In experiments on unstrained TiRh (P4/mmm), a = 2.988, c = 3.35 Å (diffraction). In experiments on unstrained TiRh (phase not stated), the density is 8.31 g/cm³. When TiRh (space group P4/mmm) (-2% biaxial strain in the (001) plane) is calculated with DFT-r2SCAN, the lattice parameter along the a axis is 2.882 angstrom, the unit-cell parameter c is 3.488 angstrom, the mass per unit volume is 8.640 g/cm^3, the average distance from each atom to its closest neighbor is 2.682 angstrom, the shortest bond length from Ti to its first coordination sphere is 2.682 angstrom and the longest Ti bond length in the first coordination shell is 2.882 angstrom.